Calculated properties

| Crystal | Symmetry | expt. | Theory | Result |
|---|---|---|---|---|
| Mg4NbRh5 intermetallic | P4/mmm, No. 123 | - | DFT (r2SCAN) | average volume per atom 15.1 Å³ per atom |
| MoNi3P2 (molybdenum nickel phosphide) | Pmc2_1, No. 26 | - | DFT (r2SCAN) | mean imaginary dielectric constant ε₂ due to interband transitions at wavelengths of 800 to 2500 nm 39 |
| θ-Al2O3 | C2/m, No. 12 | Al2O3 (R-3c): bulk modulus 253.5 GPa (295 K, Voigt-Reuss-Hill average of measured elastic constants) | DFT (r2SCAN) | compression modulus 205 GPa |
| Tl2HgCl2 (thallium mercury chloride) | Cmcm, No. 63 | - | r2SCAN+rVV10 | average Bader charge of Tl 0.70 e; average Bader charge of Hg 0.01 e; average Bader charge of Cl -0.70 e |
| Nd7NiBr12 (neodymium nickel bromide) | R-3, No. 148 | - | r2SCAN+rVV10 | Nd 5d orbital occupancy per atom 2.0; Nd 5d-band center vs. VBM (occupied states) -2.93 eV; Ni 3d orbital occupancy per atom 8.6; Ni 3d-band center vs. VBM (occupied states) -2.37 eV; Br 4p orbital occupancy per atom 5.4; Br 4p-band center vs. VBM (occupied states) -4.94 eV |
| Mo4Fe2N (molybdenum iron nitride) | Fd-3m, No. 227 | - | DFT (r2SCAN) | average Bader charge of Mo 0.49 e; average Bader charge of Fe -0.18 e; average Bader charge of N -1.58 e |
| Pd15Zn4Bi intermetallic | P4/mmm, No. 123 | - | DFT (r2SCAN) | reflectivity for light of wavelength 450 nm 61 %; reflectivity for light of wavelength 550 nm 64 %; reflectivity for light of wavelength 633 nm 62 %; reflectivity for light of wavelength 650 nm 63 % |
| SrAu2ZnGe (strontium gold zinc germanide) | Imm2, No. 44 | - | DFT (r2SCAN) | size of the Zn NMR quadrupolar coupling CQ 3.96 MHz; highest Zn NQR frequency 1.14 MHz; germanium electric field gradient (Vzz) 4.77 ×10²¹ V/m²; electric field gradient asymmetry η at the germanium nucleus 0.36; size of the Ge NMR quadrupolar coupling CQ 22.6 MHz; highest Ge NQR frequency 3.73 MHz |
| V3C (vanadium carbide) | Cmcm, No. 63 | - | DFT (r2SCAN) | CIELAB lightness 79; redness (a*) 0.00; CIE b* 0.00; C*ab 0.00 |
| Sr2Cu2Zn3 intermetallic | C2/m, No. 12 | - | DFT (r2SCAN) | rigidity modulus 23.9 GPa; Young modulus 62.2 GPa; Poisson's ratio 0.30; D_calc 5.63 g/cm3; bulk modulus (K) 51.7 GPa; universal anisotropic index 1.2 |
| Fe7Ni intermetallic | Im-3m, No. 229 | - | DFT (r2SCAN) | logarithmic volume derivative of the magnetic moment 0.41; bulk modulus (K) 191 GPa |
| Cs2Np2S5 (cesium neptunium sulfide) | Cmce, No. 64 | - | r2SCAN+rVV10 | nearest-neighbour bond length d(Np–S) 2.70 angstrom; nearest-neighbour bond length d(Cs–S) 3.45 angstrom |
| SrCuNi2F8 (strontium copper nickel fluoride) | Cmmm, No. 65 | - | r2SCAN+U | Cu 3d orbital occupancy per atom 9.1; Cu 3d-band center vs. VBM (occupied states) -2.84 eV; Ni 3d orbital occupancy per atom 8.1; Ni 3d-band center vs. VBM (occupied states) -1.75 eV; F 2p orbital occupancy per atom 5.7; F 2p-band center vs. VBM (occupied states) -2.86 eV |
| C2H5N4Cl | P2_1, No. 4 | - | r2SCAN+rVV10 | average atomic basin volume of carbon from Bader analysis 10.8 Å3; average atomic basin volume of hydrogen from Bader analysis 3.9 Å3; average atomic basin volume of nitrogen from Bader analysis 12.8 Å3; average atomic basin volume of chlorine from Bader analysis 35.6 Å3 |
| Rh2Cu2Zn3 intermetallic | R-3m, No. 166 | - | DFT (r2SCAN) | Rh 4d orbital occupancy per atom 8.8; DOS-weighted average of E − EF over occupied Rh 4d states -2.08 eV; Cu 3d orbital occupancy per atom 9.8; DOS-weighted average of E − EF over occupied Cu 3d states -2.81 eV; Zn 3d orbital occupancy per atom 10; DOS-weighted average of E − EF over occupied Zn 3d states -7.19 eV |
| Ti3RuSe6 | R-3 | - | DFT (r2SCAN) | average volume per atom 19.7 Å³ per atom |
| Ta2NbGe6 (tantalum niobium germanide) | C222, No. 21 | - | DFT (r2SCAN) | electronic density of states N(EF) with SO coupling 0.40 per eV per atom |
| BaIrTeO6 | P312 | - | r2SCAN shifted to the HSE06 gap | refractive index for 589 nm light polarised normal to the c axis 2.32; refractive index along the c axis at 589 nm 1.93 |
| Li2Pu2Br7 (lithium plutonium bromide) | P-1, No. 2 | - | r2SCAN+rVV10 | electron DOS mass mde 12 m_0; effective DOS Nc (T = 300 K) 1e+21 per cm³; gap to the next-higher conduction band in the same spin channel 0.06 eV; E_CBM(opposite spin) − E_CBM 1.74 eV; effective mass of holes 46 m_0; density-of-states mass md* for holes 9.7 m_0 |
| C6H12N4O6 | P21/c | - | r2SCAN+rVV10 | average atomic basin volume of carbon from Bader analysis 6.6 Å3; average atomic basin volume of hydrogen from Bader analysis 3.3 Å3; average atomic basin volume of oxygen from Bader analysis 16.0 Å3; average atomic basin volume of nitrogen from Bader analysis 18.0 Å3 |
| CoIrP (cobalt iridium phosphide) | F-43m, No. 216 | - | DFT (r2SCAN) | imaginary part of the interband dielectric function at 0.5 eV 24; imaginary part of the interband dielectric function at 0.75 eV 13; imaginary part of the interband dielectric function at 1 eV 9.6; imaginary part of the interband dielectric function at 1.25 eV 11; imaginary part of the interband dielectric function at 1.5 eV 16; imaginary part of the interband dielectric function at 2 eV 22 |
| La6Ag5Sb (lanthanum silver antimonide) | Immm, No. 71 | - | DFT (r2SCAN) | N(EF) 0.94 per eV per atom |
| Ti6PdGe (titanium palladium germanide) | Pm-3, No. 200 | - | DFT (r2SCAN) | mean local plus induced spin moment per Ti atom 0.09 μB |
| RbLiMnTe2 (rubidium lithium manganese telluride) | I-4m2, No. 119 | - | r2SCAN+rVV10 | Rb 4p orbital occupancy per atom 6.0; Rb 4p-band center vs. VBM (occupied states) -11.28 eV; Mn 3d orbital occupancy per atom 5.4; Mn 3d-band center vs. VBM (occupied states) -2.86 eV; Te 5s orbital occupancy per atom 1.8; Te 5s-band center vs. VBM (occupied states) -10.32 eV |
| Ba3U2PuO9 (barium uranium plutonium oxide) | C2/m, No. 12 | - | r2SCAN+U | net magnetic moment μ 0.53 μ_B/atom |
| C12H8IN3 | P-1, No. 2 | - | r2SCAN+rVV10 | energy offset between the first and second valence bands 0.06 eV |
| BiPd6O8 (bismuth palladium oxide) | Fm-3m, No. 225 | - | DFT (r2SCAN) | formation energy from the elements -0.72 eV per atom |
| Sc3Ir4In intermetallic | R-3m, No. 166 | - | DFT (r2SCAN) | average Bader charge of Sc 1.64 e; average Bader charge of Ir -1.41 e; average Bader charge of In 0.71 e |
| V2WOs intermetallic | Fm-3m, No. 225 | - | DFT (r2SCAN) | V 3d orbital occupancy per atom 3.9; DOS-weighted average of E − EF over occupied V 3d states -2.53 eV; W 5d orbital occupancy per atom 5.1; DOS-weighted average of E − EF over occupied W 5d states -2.71 eV; Os 5d orbital occupancy per atom 6.9; DOS-weighted average of E − EF over occupied Os 5d states -3.62 eV |
| HfAg intermetallic | P4/nmm, No. 129 | - | DFT (r2SCAN) | N(EF) 0.53 per eV per atom |
| KAgCrO4 | P21/m | - | hybrid DFT (HSE06) | computed direct band gap 3.32 eV; bandgap calculated with spin–orbit coupling (SOC) 3.04 eV |
| YRhPd2B (yttrium rhodium palladium boride) | P4/mmm, No. 123 | - | DFT (r2SCAN) | imaginary part of the interband dielectric function at 3 eV 12; imaginary part of the interband dielectric function at 5 eV 7.9 |